First-principles data

Within PBEsol, Nb₅ZrCN₅ (P4mm) (-1.6% [001] uniaxial strain) is found to have a lattice constant a of 3.134 Å, a lattice constant c of 13.07 Å, a density of 8.248 g/cm³, a mean distance to the nearest neighbour of 2.151 Å, a shortest distance from C to its first shell of neighbours of 2.111 Å and a longest distance from C to its first shell of neighbours of 2.216 Å.
Within PBE, NbScGe₂ (Pmn2₁) ((100)-plane biaxial strain: +1.5%) is found to have a lattice constant a of 3.753 Å, a lattice constant b of 7.174 Å, a lattice constant c of 5.371 Å, a density of 6.501 g/cm³, a mean distance to the nearest neighbour of 2.653 Å and a shortest distance from Sc to its first shell of neighbours of 2.717 Å.
ScTlMo2O8 (P-3m1) (+1.2% uniaxial strain along [0001]) was studied in PBEsol, where its lattice constant a equals 5.799 Å, its lattice constant c equals 7.435 Å, its density equals 4.365 g/cm³, its mean distance to the nearest neighbour equals 1.887 Å, its shortest distance from Mo to its first shell of neighbours equals 1.726 Å and its longest distance from Mo to its first shell of neighbours equals 1.782 Å.
NbHfNO₃ (P2₁) ((001)-plane biaxial strain: -0.5%) was studied in r2SCAN, where its lattice constant a equals 5.020 Å, its lattice constant b equals 5.054 Å, its lattice constant c equals 5.300 Å, its density equals 8.336 g/cm³, its mean distance to the nearest neighbour equals 2.006 Å and its shortest distance from Nb to its first shell of neighbours equals 1.933 Å.
SiC (P3m1) was studied in PBEsol, where its lattice constant a equals 3.080 Å, its lattice constant c equals 12.60 Å, its density equals 3.216 g/cm³, its mean distance to the nearest neighbour equals 1.886 Å and its shortest distance from Si to another atom equals 1.885 Å. In the lab, SiC (4-layer polytype, P63mc) shows a density of 3.2 g/cm³ (ceramic, sintered, mixed 4H/6H, powder with 1.69 wt% O).
Nb₂TiHf₂N₅ (Immm) ((010)-plane biaxial strain: +1.5%) was studied in PBEsol, where its lattice constant a equals 3.156 Å, its lattice constant b equals 4.373 Å, its lattice constant c equals 15.76 Å, its density equals 10.09 g/cm³, its mean distance to the nearest neighbour equals 2.185 Å and its shortest distance from Ti to its first shell of neighbours equals 2.177 Å.
Within PBEsol, Al₄CuAg (P4/mmm) (at a pressure of 2.5 GPa) is found to have a lattice constant a of 4.092 Å, a lattice constant c of 6.055 Å, a density of 4.575 g/cm³, a mean distance to the nearest neighbour of 2.501 Å and a mean distance from the Ag site to its 10 nearest neighbours of 2.697 Å.
PtCo₃Tm₂Si₄ (P4̄m2) was studied in PBE, where its lattice constant a equals 3.896 Å and its lattice constant c equals 9.862 Å.
WGeSi (I4mm) ((001)-plane biaxial strain: +1.5%) was studied in PBE, where its lattice constant a equals 3.335 Å, its lattice constant c equals 8.032 Å, its density equals 10.58 g/cm³, its mean distance to the nearest neighbour equals 2.639 Å, its shortest distance from Ge to its first shell of neighbours equals 2.626 Å and its longest distance from Ge to its first shell of neighbours equals 2.737 Å.
Zn₆S₄SeTe (P3m1) was studied in PBEsol, where its lattice constant a equals 3.902 Å, its lattice constant c equals 19.18 Å, its density equals 4.773 g/cm³ and its mean distance to the nearest neighbour equals 2.351 Å.
TaSiC₂ (P3m1) (at a pressure of 1.5 GPa) was studied in PBEsol, where its lattice constant a equals 3.205 Å, its lattice constant c equals 16.29 Å, its density equals 8.012 g/cm³, its mean distance to the nearest neighbour equals 1.953 Å, its shortest distance from Si to its first shell of neighbours equals 1.871 Å and its longest distance from Si to its first shell of neighbours equals 1.965 Å.
Within PBE+U, SnMn₃PbO₉ (Cc) is found to have a lattice constant a of 7.839 Å, a lattice constant b of 16.62 Å, a lattice constant c of 6.918 Å and a β of the conventional cell of 121.6 °.
Al₂GaAs₃ (Imm2) ((001)-plane biaxial strain: +1%) was studied in PBEsol, where its lattice constant a equals 4.064 Å, its lattice constant b equals 12.19 Å, its lattice constant c equals 5.626 Å, its density equals 4.154 g/cm³, its mean distance to the nearest neighbour equals 2.469 Å and its shortest distance from As to its first shell of neighbours equals 2.468 Å.
Within PBE, In2ZrN2S2 (P-6m2) (at 2 GPa) is found to have a lattice constant a of 3.561 Å, a lattice constant c of 11.37 Å, a density of 5.494 g/cm³, a mean distance to the nearest neighbour of 2.411 Å, a shortest distance from Zr to its first shell of neighbours of 2.056 Å and a longest distance from Zr to its first shell of neighbours of 2.056 Å.
LiCl (P6₃mc) (+0.8% [0001] uniaxial strain) was studied in PBE, where its lattice constant a equals 3.913 Å, its lattice constant c equals 6.327 Å, its density equals 1.678 g/cm³, its mean distance to the nearest neighbour equals 2.386 Å, its shortest distance from Li to its first shell of neighbours equals 2.386 Å and its longest distance from Li to its first shell of neighbours equals 2.397 Å. Experiment gives LiCl (P63mc) a = 3.852, c = 6.118 Å (film, 223 K, powder X-ray diffraction). Experiment gives unstrained LiCl (Fm-3m) a density of 2.07 g/cm³ (theoretical density).
Within PBE+U, Fe2MoO4 (Imma) is found to have a lattice constant a of 6.068 Å, a lattice constant b of 6.270 Å and a lattice constant c of 8.775 Å.
Within r2SCAN, AlBP₂ (P3m1) ((0001)-plane biaxial strain: +1%) is found to have a lattice constant a of 3.543 Å, a lattice constant c of 17.89 Å, a density of 2.555 g/cm³, a mean distance to the nearest neighbour of 2.107 Å, a shortest distance from B to its first shell of neighbours of 1.983 Å and a longest distance from B to its first shell of neighbours of 2.143 Å.
Within PBEsol, GeSi₃O₈ (C2/m) ((100)-plane biaxial strain: -0.5%) is found to have a lattice constant a of 8.531 Å, a lattice constant b of 5.446 Å, a lattice constant c of 4.234 Å, a density of 4.809 g/cm³, a mean distance to the nearest neighbour of 1.775 Å and a shortest distance from Ge to its first shell of neighbours of 1.856 Å.
CrRb₂F₆ (Fm3̄m) was studied in PBEsol, where its lattice constant a equals 8.469 Å, its density equals 3.684 g/cm³, its mean distance to the nearest neighbour equals 2.092 Å, its shortest distance from Rb to its first shell of neighbours equals 3.008 Å and its longest distance from Rb to its first shell of neighbours equals 3.008 Å. When it is measured, a = 8.523 Å (diffraction).
Within PBE, SnSi₃CGe₃ (Cm) (-0.75% [010] uniaxial strain) is found to have a lattice constant a of 12.74 Å, a lattice constant b of 3.761 Å, a lattice constant c of 6.813 Å, a density of 4.469 g/cm³, a mean distance to the nearest neighbour of 2.217 Å and a shortest distance from Sn to its first shell of neighbours of 2.263 Å.
Within r2SCAN, ZrPbO₃ (Amm2) ((001)-plane biaxial strain: +0.8%) is found to have a lattice constant a of 4.171 Å, a lattice constant b of 5.943 Å, a lattice constant c of 5.978 Å, a density of 7.764 g/cm³, a mean distance to the nearest neighbour of 2.106 Å and a shortest distance from Zr to its first shell of neighbours of 2.025 Å. As measured, ZrPbO3 (Amm2) has a = 4.134, b = 5.89, c = 5.897 Å (diffraction, on the paper's own axes). As measured, unstrained ZrPbO3 (Pbam) has a density of 8.3 g/cm³.
SnNbPb₂O₆ (P4/mmm) (at a pressure of 15 GPa) was studied in PBE, where its lattice constant a equals 4.014 Å, its lattice constant c equals 7.980 Å, its density equals 9.324 g/cm³, its mean distance to the nearest neighbour equals 2.155 Å and its mean distance from the Nb site to its 6 nearest neighbours equals 1.990 Å.
In2GaN3 (Cm) (-1% biaxial strain in the (010) plane) was studied in PBEsol, where its lattice constant a equals 12.48 Å, its lattice constant b equals 3.433 Å, its lattice constant c equals 8.027 Å, its density equals 6.818 g/cm³, its mean distance to the nearest neighbour equals 2.023 Å and its shortest distance from In to its first shell of neighbours equals 2.109 Å.
Ga₂PN (P4̄m2) (at a pressure of 8 GPa) was studied in PBE, where its lattice constant a equals 3.494 Å, its lattice constant c equals 4.904 Å, its density equals 5.116 g/cm³, its mean distance to the nearest neighbour equals 2.081 Å, its shortest distance from Ga to its first shell of neighbours equals 2.020 Å and its longest distance from Ga to its first shell of neighbours equals 2.262 Å.
Hf₇Sr (Pmm2) was studied in PBEsol, where its lattice constant a equals 3.190 Å, its lattice constant b equals 10.25 Å, its lattice constant c equals 5.657 Å, its density equals 12.00 g/cm³, its mean distance to the nearest neighbour equals 3.082 Å and its shortest distance from Hf to its first shell of neighbours equals 3.012 Å.
Within PBE, MnP-type WP (Pnma) (at 6 GPa) is found to have a lattice constant a of 5.696 Å, a lattice constant b of 3.229 Å, a lattice constant c of 6.228 Å, a density of 12.46 g/cm³, a mean distance to the nearest neighbour of 2.461 Å and a shortest distance from W to its first shell of neighbours of 2.461 Å. As measured, WP (MnP-type orthorhombic, Pnma) has a = 5.722, b = 3.243, c = 6.211 Å (300 K, Pnma setting, powder X-ray diffraction, on the paper's own axes). As measured, WP (MnP-type, Pnma) at ambient pressure has a density of 12.3 g/cm³.
Within PBE, Ca2Ni7P4 (Pmn21) is found to have a lattice constant a of 3.685 Å, a lattice constant b of 9.182 Å and a lattice constant c of 10.35 Å. When it is measured, a = 3.703, b = 9.209, c = 10.378 Å (diffraction, on the paper's own axes).
PtPd₃Se₄S₄ (P1̄) was studied in PBEsol, where its lattice constant a equals 5.558 Å, its lattice constant b equals 5.684 Å, its lattice constant c equals 7.677 Å, its density equals 6.566 g/cm³, its mean distance to the nearest neighbour equals 2.291 Å and its shortest distance from S to its first shell of neighbours equals 2.109 Å.
Within PBE, Sn₂In₂Au (C2/c) (+3.6% [001] uniaxial strain) is found to have a lattice constant a of 6.642 Å, a lattice constant b of 11.71 Å, a lattice constant c of 6.769 Å, a density of 8.390 g/cm³, a mean distance to the nearest neighbour of 2.906 Å and a shortest distance from Sn to its first shell of neighbours of 2.879 Å.
AlGa₅As₆ (Cm) (+0.8% [001] uniaxial strain) was studied in PBEsol, where its lattice constant a equals 20.90 Å, its lattice constant b equals 4.018 Å, its lattice constant c equals 7.018 Å, its density equals 4.940 g/cm³, its mean distance to the nearest neighbour equals 2.463 Å and its shortest distance from As to its first shell of neighbours equals 2.460 Å.
Within r2SCAN, NbCd (Pmma) is found to have a lattice constant a of 4.854 Å, a lattice constant b of 2.885 Å, a lattice constant c of 5.445 Å, a density of 8.943 g/cm³, a mean distance to the nearest neighbour of 2.813 Å and a shortest distance from Cd to its first shell of neighbours of 2.859 Å.
AlNiPtAs (Pmn2₁) was studied in PBE, where its lattice constant a equals 3.703 Å, its lattice constant b equals 5.554 Å, its lattice constant c equals 5.914 Å, its density equals 9.713 g/cm³, its mean distance to the nearest neighbour equals 2.464 Å and its shortest distance from As to its first shell of neighbours equals 2.441 Å.